DFT-r2SCAN gives ZrCo₄Si₂ [P4₂/mnm, #136] a volume of 12.6 Å³ per atom.

DFT-PBE gives SrMn₂N₂ [P3̄m1, #164] a density of 5.67 g/cm³, an energy above competing phases of 178 meV/atom, a cohesive energy of 4.36 eV/atom and a states at Fermi level of 0.36 per eV per atom.

DFT-r2SCAN gives IrAsSe [P2₁3, #198] a volume of 17.8 Å³ per atom.

DFT-r2SCAN gives Na₂MgF₄ [P2₁/c, #14] a formation energy of -3.33 eV per atom.

r2SCAN+rVV10 predicts that Cu3BrCl2 [Cmc21] has a bulk modulus of 58 GPa.

G0W0@r2SCAN predicts that BeTiN₂ [P3m1, #156] (start: r²SCAN) has a least direct gap by G0W0 from r2SCAN of 3.03 eV and an excess of the least direct gap over the band gap by G0W0 from r2SCAN of 0.76 eV.

r2SCAN with spin-orbit coupling gives BiSeI [P3m1, #156] a share of the conduction edge's spins on one axis in r2SCAN of 50 % and a valley splitting of the valence edge in r2SCAN of 0.000 meV.

DFT-HSE06 predicts that KLi2As [R-3m] has a computed least direct gap of 1.13 eV.

r2SCAN+U predicts that Rb₂Ni₂F₇ [P4/mmm, #123] has a formation energy of -2.43 eV per atom.

DFT-r2SCAN gives Gd₂Pd₂Bi [P4/mbm, #127] a largest atomic moment of 7.08 μB, a magnetisation of 0.00 T, a size of the spin polarisation at Fermi level of 0.0 % and a lead of parallel spins over the best other order of -1 meV per magnetic atom.

DFT-r2SCAN predicts that YFe2S2 [P-3m1] has a formation energy of -0.93 eV per atom.

DFT-r2SCAN predicts that GdPdCd [P-62m] has a density of 9.48 g/cm³, an energy above competing phases of -11 meV/atom, a cohesive energy of 3.75 eV/atom and a states at Fermi level of 0.60 per eV per atom.

r2SCAN+rVV10 gives CsNi₃S₄ [P6/mmm, #191] a volume of 22.5 Å³ per atom.

r2SCAN+U gives CaCoF₆ [R3̄, #148] (element: Li) a mean binding energy of Li in the voids of 5.88 eV per atom, a mean voltage on filling with Li of 5.88 V, a swelling on filling with Li of 10.5 %, a Li atoms taken up per formula unit of 1 and an energy above rivals once filled with Li of 40 meV per atom.

DFT-PBE predicts that CaHo2Te4 [R-3m] (remark: 4f levels left out) has a computed band gap of 1.27 eV.

r2SCAN+rVV10 predicts that PtBrCl [P1̄, #2] has a volume of 24.0 Å³ per atom.

DFT-r2SCAN predicts that Tc₂Al₅ [C2/m, #12] has a volume of 14.2 Å³ per atom.

HSE06 with spin-orbit coupling predicts that CsRaBiThO₆ [F4̄3m, #216] has an excess of the least direct gap over the band gap by HSE06 with spin-orbit coupling of 0.52 eV and a narrowing of HSE06's band gap by spin-orbit coupling of 0.26 eV.

DFT-r2SCAN predicts that Cs2Fe2AsP [P4mm] has a formation energy of -0.39 eV per atom.

DFT-HSE06 gives Cs₂SrCaBi₂ [P2₁/m, #11] a computed band gap of 1.61 eV.

In experiments on SnTe (Fm-3m), the formation enthalpy is -60.6 kJ/mol (give or take 0.043, at 298 K, by mass spectrometry of the vapour). r2SCAN+rVV10 predicts that cubic SnTe has a formation energy of -0.28 eV per atom.

Experimentally, Ba7Ru4O15Br2 (R-3m) has a volume of 18.31 Å³/atom (diffraction). DFT-r2SCAN predicts that Ba7Ru4O15Br2 [R-3m] has a volume of 18.5 Å³ per atom.

Measurements on VO(SO4) (phase not stated) find a formation enthalpy of -1309 kJ/mol, or -1.938 eV/atom (298 K). r2SCAN+U gives VO(SO4) [Cc] a formation energy of -1.92 eV per atom.

r2SCAN+U predicts that Sr₃Ni₄O₁₂ [P6̄m2, #187] (remark: the magnetic order is undecided) has a net magnetic moment of 0.11 μB per atom.